[DFT-PBEsol] AsGaInP (Pmm2), superlattice period 1 + 1: average volume per atom = 23.9 Å^3/atom
[MACE-MPA-0 (machine-learned potential)] AlAsInSb (P3m1), superlattice period 3 + 3: average volume per atom = 29.5 Å^3/atom
[DFT-r2SCAN] rutile O₂Ti (P4₂/mnm): average volume per atom = 10.5 Å^3/atom; vs lab value: volume 10.39 Å³/atom (300 K, diffraction)
[PBE+D3(BJ)] MoS₄Ta (P-6m2): average volume per atom = 18.0 Å^3/atom
[MACE-MPA-0 (machine-learned potential)] ordered Si₀.₇₅Sn₀.₂₅ (P3m1): average volume per atom = 24.0 Å^3/atom
[PET-OMat-S (machine-learned potential)] CoGe₂LaNi (P4/nmm), superlattice period 1 + 1: average volume per atom = 17.4 Å^3/atom
[DFT-PBEsol] HfN₂W (P-6m2): average volume per atom = 10.8 Å^3/atom
[PET-OMAD-S (machine-learned potential)] AgBiLi₂ (F-43m): average volume per atom = 19.0 Å^3/atom; vs lab value: volume 19.10 Å³/atom (diffraction)
[DFT-r2SCAN] CHfNTi (P4/mmm): average volume per atom = 11.1 Å^3/atom
[DFT-PBE] CoCuNi (P3m1): average volume per atom = 11.2 Å^3/atom
[DFT-PBEsol] PbSSeSn (P3m1), superlattice period 2 + 2: average volume per atom = 26.8 Å^3/atom
[SevenNet-0 (machine-learned potential)] AlAs: average volume per atom = 23.5 Å^3/atom; vs lab value: volume 22.67 Å³/atom (diffraction)
[DFT (LDA)] NTaW (P3m1), superlattice period 3 + 3: average volume per atom = 12.3 Å^3/atom
[DFT-PBE] Pt (I4/mmm): average volume per atom = 15.8 Å^3/atom; vs lab value: Pt (Fm-3m): volume 15.09 Å³/atom (diffraction)
[DFT-PBE] Ti4Ag2LiCu (P4mm), 2 + 2 superlattice: average volume per atom = 16.7 Å^3/atom
[PET-OMat-S (machine-learned potential)] GeS₂SiZr₂ (P-4m2): average volume per atom = 17.5 Å^3/atom
[DFT (LDA)] CsCl-type ClK: average volume per atom = 24.0 Å^3/atom; vs lab value: ClK (Fm-3m): volume 30.94 Å³/atom (diffraction)
[DFT (LDA)] ZrSnS2Se2 (P3m1): average volume per atom = 22.7 Å^3/atom
[DFT-PBE] H₃InMg (Pm-3m): average volume per atom = 12.6 Å^3/atom
[DFT-PBEsol] CoNiPt (P3m1): average volume per atom = 12.3 Å^3/atom
[Stillinger-Weber (force field)] CdSeTeZn (R3m): average volume per atom = 28.1 Å^3/atom
[DFT-r2SCAN] BaHfO₆SrZr (P4/mmm), superlattice period 2 + 2: average volume per atom = 14.4 Å^3/atom
[MACE-MPA-0 (machine-learned potential)] ordered Ge₀.₂₅Si₀.₇₅ (P3m1): average volume per atom = 21.2 Å^3/atom
[DFT-PBE] CoCuFe₄Ni₂ (P4/mmm), superlattice period 1 + 1: average volume per atom = 11.5 Å^3/atom
[PBE+D3(BJ)] Sn2SSeTe2 (P3m1): average volume per atom = 26.8 Å^3/atom
[PET-OMat-S (machine-learned potential)] Ga2Al2Se3S3 (P1), 2 + 2 superlattice: average volume per atom = 24.5 Å^3/atom
[MACE-MPA-0 (machine-learned potential)] AlInNSb (P3m1): average volume per atom = 22.3 Å^3/atom
[DFT-PBE] MgCdGe2As4 (P2221), 2 + 2 superlattice: average volume per atom = 25.9 Å^3/atom
[DFT-PBEsol] LaO₃Y (P-3m1), superlattice period 2 + 2: average volume per atom = 14.6 Å^3/atom
[SevenNet-l3i5 (machine-learned potential)] Cl₂F₂TiZr (P-6m2), superlattice period 1 + 1: average volume per atom = 22.2 Å^3/atom
[PET-MAD-S 1.6 (machine-learned potential)] Hg₂PbS₂Te₂Zn (P3m1), superlattice period 3 + 3: average volume per atom = 30.8 Å^3/atom
[DFT-PBEsol] Al₂AsIn₂P₂Sb (Pmm2), superlattice period 2 + 2: average volume per atom = 25.4 Å^3/atom